DFT results

SrLa2Te2F4 in I4/mmm was studied in SevenNet-0+D3(BJ) (machine-learned potential), where its elastic stiffness coefficient c44 equals 25.98 GPa, its Poisson's ratio (Hill) equals 0.304, its longitudinal wave speed c_L in a polycrystal equals 3.989 km/s, its aggregate shear-wave velocity V_S equals 2.118 km/s and its θ_D from elastic constants equals 255.5 K.
Within DFT (PBEsol), ScNiO3 in Pnma (spins alternating (010) planes) is found to have a largest local spin magnetic moment μ_spin of 0.550 Bohr magnetons and an energy with respect to the ferromagnetically initialized state of 9.89 meV per Ni atom.
Within optB88-vdW, Ga3Al4P6As in R3m, no. 160 (+1.2% (0001) biaxial strain) is found to have a calculated minimum direct energy gap of 1.458 eV.
Cd3Zn5Te8 in R3m, no. 160 was studied in PET-MAD-S 1.6 (machine-learned potential), where its formation energy equals -0.57 eV/atom.
Within GW (G₀W₀@HSE06), ZnSnO2 in Imma is found to have a calculated band gap of 2.83 eV.
Ag2BiF8 in C2/m, no. 12 was studied in r2SCAN+D3(BJ), where its calculated band gap equals 0.00 eV.
Within hybrid DFT (HSE06), La2Ag3Ni in Pmm2 is found to have a volume of 24.0 Å^3/atom.
Within DFT-LDA, Y3Ru2In in P4/mmm, no. 123 is found to have a formation energy of -0.42 eV/atom.
Within DFT-LDA, τ-MnAl (remark: doubtful: it includes the strain energy of another functional's geometry) is found to have a formation energy of -0.12 eV/atom. Measurements on MnAl (phase not stated) find a formation enthalpy of -43.4 kJ/mol.
BaSrO2 in P-3m1, no. 164 was studied in hybrid DFT (HSE06), where its volume equals 18.6 Å^3/atom.
Within BEEF-vdW, GaB3NP3 in Pm, no. 6 is found to have a R(589 nm) of 28.05 %, a real part of the complex refractive index at 589 nm of 3.245, an extinction coefficient κ (λ = 589 nm) of 0.143, a real part of the complex refractive index at 193 nm of 2.525 and an extinction coefficient κ (λ = 193 nm) of 3.153.
FeCr2S4 in Fd-3m was studied in DFT-LDA, where its DOS within ~0.4 eV of E_F equals 0.619 states/eV per atom, its spin polarisation near the Fermi level equals 71.83 % and its largest local spin magnetic moment μ_spin equals 2.590 Bohr magnetons. Measurements on FeCr2S4 (Fd-3m) find an ordered moment of 4.2 μB (powder, for Fe, neutron diffraction).
Nb2CrB6 in P6/mmm, no. 191 (lattice fixed to that of V2CrB6) was studied in r2SCAN+SOC, where its magnetization M equals 0.18 μB per atom.
Within TASK, Ga2STe2 in Imm2, no. 44 is found to have a hole effective mass (harmonic mean over directions) of 0.461 m0.
C12H18Cd2Cl4N6Te2 in P-1, no. 2 was studied in PET-OMAD-S+D3(BJ) (machine-learned potential), where its volume equals 12.1 Å^3/atom.
Within r2SCAN+SOC, RbHgTlCl6 in P312 (remark: doubtful) is found to have a hole effective mass (harmonic mean over directions) of 4.379 m0.
Ta3Ir2PdGaAlIn in Pm was studied in DFT (PBEsol), where its volume equals 15.9 Å^3/atom.
Within rVV10, fcc Ar in Fm-3m (+0.8% biaxial strain in the (111) plane) is found to have an energy relative to the unstrained structure of 0.069 meV/atom and an average of the two in-plane principal stresses (tension taken as positive) of 0.083 GPa.
Within hybrid DFT (HSE06), RuCo7 in P-6m2, no. 187 (remark: doubtful: the run may have ended in a false, metastable or unconverged electronic or spin state) is found to have a volume of 12.2 Å^3/atom.
Zr2CoSb in P21/m, no. 11 was studied in HISS, where its calculated band gap equals 0.00 eV.
Within HLE17, Ba2CN2Cl2 in C2/m, no. 12 (lattice fixed to that of Eu2CN2Cl2) is found to have an electron effective mass of 1.48 m0.
Within HSE06@PBE, LiTlGeF6 in F-43m, no. 216 is found to have a calculated band gap of 5.65 eV.
Within SevenNet-0 (machine-learned potential), CaLa2O4 in Fd-3m, no. 227 is found to have a VRH shear modulus G of 32.96 GPa, a Young's modulus E in the Hill approximation of 88.36 GPa, an elastic stiffness coefficient c11 of 130.3 GPa, an elastic stiffness coefficient c12 of 73.15 GPa, an elastic stiffness coefficient c44 of 36.24 GPa and a Poisson's ratio (Hill) of 0.340.
Within DFT (PBEsol), NaBaAgSnS4 in I-4, no. 82 is found to have a low-frequency dielectric constant of 12.3.
CdZnTe2 in Pm, no. 6 was studied in optPBE-vdW, where its hole effective mass (harmonic mean over directions) equals 0.202 m0.
PdInSn in P4mm (at 4 GPa) was studied in DFT (PBEsol) (remark: doubtful), where its DOS within ~0.2 eV of E_F equals 0.432 states/eV per atom.
Al5As4P in I-4, no. 82 was studied in DFT (PBEsol), where its volume equals 22.4 Å^3/atom.
Within DFT (PBEsol), Zr2Ti2Fe2As3 in Amm2, no. 38 is found to have a volume of 15.0 Å^3/atom.
Within DFT (PBEsol), ScFeC2 in Amm2, no. 38 (lattice fixed to that of ErFeC2) is found to have a mean nearest-neighbor separation of 1.798 Å and a ⟨d⟩ from the Sc site to its 14 NNs of 2.741 Å.
GaBAs2 in R3m was studied in hybrid DFT (HSE06), where its calculated band gap equals 1.00 eV.
CoPt5Si3 in I-4m2 was studied in HSE12s, where its calculated band gap equals 0.00 eV.
SrAu4Sb2 in R-3m, no. 166 was studied in DFT (PBEsol), where its DOS within ~0.2 eV of E_F equals 0.233 states/eV per atom.